DFT results

With r2SCAN+rVV10, we obtain for As2InK2Rb (No. 64) a volume of 32 Å3/atom.
Calculations on Cs3O4V (No. 11) with r2SCAN yield a volume of 23 Å3/atom.
Calculations on Ba3GaH2N3 (No. 4) with r2SCAN yield a volume of 18 Å3/atom.
With HSEsol, we obtain for CdSe2 (No. 61) a volume of 24 Å3/atom.
With PBEsol, we obtain for AsGe (No. 225) a volume of 19 Å3/atom.
Calculations on CrSi2 (No. 139) with r2SCAN yield a volume of 12 Å3/atom. Measurements on CrSi2 (P6422) find a volume of 12.02 Å³/atom (diffraction).
With r2SCAN, we obtain for CdCuTi6 (No. 200) a volume of 17 Å3/atom.
With r2SCAN+rVV10, we obtain for Ga2SnSe3 (P3m1) a volume of 27 Å3/atom.
Calculations on BiLaTe (No. 129) with r2SCAN+rVV10 yield a volume of 33 Å3/atom.
With r2SCAN, we obtain for B2O3 (No. 152) a volume of 20 Å3/atom. When B2O3 (P31) is measured, the volume is 9.05 Å³/atom (diffraction).
With r2SCAN+U, we obtain for Hg3O4W (No. 15) a volume of 18 Å3/atom.
Calculations on BaLaO6TaV (No. 7) with r2SCAN+U yield a volume of 13 Å3/atom.
Calculations on AuCu3-type Sn3Yb with r2SCAN yield a volume of 26 Å3/atom. In experiments on it, the volume is 25.68 Å³/atom (diffraction).
With HSE06, we obtain for AgLaO2 (No. 13) a volume of 18 Å3/atom.
Calculations on Bi2CdSe4 (No. 166) with r2SCAN+D4 yield a volume of 27 Å3/atom.
Calculations on Ba4S4SnTe (No. 1) with r2SCAN+rVV10 yield a volume of 34 Å3/atom.